Calculated properties

When Al₄PAs₃ [R3m] (at 2 GPa) is calculated with DFT-r2SCAN, the computed smallest direct gap is 2.590 eV.
When Ba₃CaS₄ [P4/mmm] is calculated with DFT-PBEsol (remark: without LO-TO splitting), the maximum zone-center phonon frequency (no LO-TO splitting) is 281 1/cm.
We ran vdW-DF3-opt1 on CaMgSbCl [R3̄m] (on the lattice of CaMgAsCl) and found that its computed band-gap energy is 1.4 eV.
When TiLiB [Cmcm] is calculated with DFT-PBEsol, the frequency of the lowest Γ-point optical mode (negative values denote imaginary frequencies) is 221.3 1/cm.
When ScAu₅ [P6̄2m] is calculated with optB88-vdW (remark: doubtful: the average over energy may be far from the value at the Fermi level itself, and can even change the other way), the electronic density of states near the Fermi level (within about 0.2 eV) is 0.518 states/eV per atom.
We ran DFT-PBEsol on Na2HgS2 [I4/mmm] (on the lattice of Na2HgSe2) and found that its frequency of the lowest Γ-point optical mode (negative values denote imaginary frequencies) is 35.79 1/cm, its mean electronic dielectric constant ε∞ is 3.777, its mean long-wavelength refractive index is 1.944 and its birefringence (ne − no) is 0.434.
When MgCuZn₂ [I4̄m2] is calculated with DFT-PBEsol (remark: without LO-TO splitting), the maximum zone-center phonon frequency (no LO-TO splitting) is 282 1/cm.
When Mo₃CP₂ [R32] is calculated with DFT-r2SCAN, the cell volume per atom is 13 Å3/atom.
We ran DFT-PBEsol on Hg2CuTi-type Ti₂CoSi and found that its frequency of the lowest Γ-point optical mode (negative values denote imaginary frequencies) is 210.0 1/cm.
We ran PET-OMAD-S (machine-learned potential) on TaNbAs2 [Pc] and found that its cell volume per atom is 17 Å3/atom.
When LiZrAsO5 [C2/c] is calculated with AM05, the cell volume per atom is 14 Å3/atom.
When Ta₂NbAu [P4/mmm] is calculated with WC, the electronic density of states near the Fermi level (within about 0.4 eV) is 0.877 states/eV per atom.
We ran DFT (LDA) on PtNiSe₄ [C2/m] and found that its cell volume per atom is 18 Å3/atom.
When Cr₄Pd [Fmmm] is calculated with DFT-HSE06, the computed band-gap energy is 0.0 eV.
We ran MACE-MPA-0 (machine-learned potential) on ilmenite-type zinc metasilicate (-2.25% uniaxial strain along [1-100], other dimensions held) and found that its frequency of the lowest Γ-point optical mode (negative values denote imaginary frequencies) is 135.2 1/cm.
We ran LAK on YPd₂As₂ [P3̄m1] and found that its ΔEf is -0.8 eV atom⁻¹.
We ran SevenNet-0 (machine-learned potential) on Cd₅MgS₄Se₂ [Pmm2] (remark: without LO-TO splitting) and found that its maximum zone-center phonon frequency (no LO-TO splitting) is 298 1/cm.
We ran PBEsol+DMFT on ScHf3Ti2 [P-62m] and found that its largest paramagnetic-state d-shell local moment at long times is 0.159 μ_B, its largest instantaneous d-shell magnetic moment is 1.656 μ_B and its QP mass enhancement is 1.089.
We ran DFT-PBEsol on CaZrPbO5 [P-1] and found that its computed band-gap energy is 1.5 eV.
We ran DFT (LDA) on Ti6TeSe3 [Amm2] (remark: doubtful: it includes the strain energy of another functional's geometry) and found that its ΔEf is -0.9 eV atom⁻¹.
When SnSTe [F4̄3m] is calculated with DFT-PBEsol (remark: without LO-TO splitting), the maximum zone-center phonon frequency (no LO-TO splitting) is 290 1/cm.
When Hf₂ZrTaN₄ [P3m1] is calculated with DFT-r2SCAN, the lattice constant a is 3.101 angstrom, the unit-cell parameter c is 10.98 angstrom, the calculated density is 12.45 g/cm3 and the mean nearest-neighbour (NN) spacing is 2.233 angstrom.
We ran DFT-HSE06 on β-Cu2HgI4 [I-42m] and found that its cell volume per atom is 34 Å3/atom. Experimentally, Cu2HgI4 (I-42m) has a volume of 32.45 Å³/atom (diffraction).
When MgScCu₃Ag [R3m] is calculated with DFT-HSE06, the cell volume per atom is 16 Å3/atom.